{"compound": "α2-trititanium aluminide", "method": "GGA-PBEsol", "volume per atom [Å3/atom]": 16.1, "measured": "volume = 16.72 Å³/atom (300 K, diffraction)"}
{"compound": "InGaN2", "space_group": "R3m, no. 160", "system": "+2.4% uniaxial strain along [0001]", "method": "PET-OMat-S (machine-learned potential)", "volume per atom [Å3/atom]": 14.1}
{"compound": "α-quartz SiO2", "space_group": "P3121", "system": "-1% biaxial strain in the (0001) plane", "method": "non-SCC DFTB (tight binding)", "volume per atom [Å3/atom]": 12.1, "measured": "unstrained SiO2 (P3221): volume = 12.56 Å³/atom (298 K, diffraction)"}
{"compound": "Nb2ZrCN2", "space_group": "P3m1, no. 156", "method": "GGA-PBEsol", "volume per atom [Å3/atom]": 11.1}